Formula, Space group, Case, Method, Result, experiment
VFe2ScN, P4/mmm, -, PBEsol+DMFT, long-time d-shell moment in the paramagnet (maximum over sites) 1.106 μ_B; maximum instantaneous local moment of a d shell 2.051 μ_B; quasiparticle mass renormalization 2.452, -
BaO2, Cmcm, -2.4% uniaxial strain along [010], B3LYP, calculated bandgap 4.54 eV, -
Al4N3P, P-43m, -, DFT-r2SCAN, average volume per atom 12.6 Å3/atom, -
RhSb, P6_3/mmc, -, DFT (LDA), average volume per atom 18.5 Å3/atom, RhSb (Pnma): volume 18.23 Å³/atom (diffraction)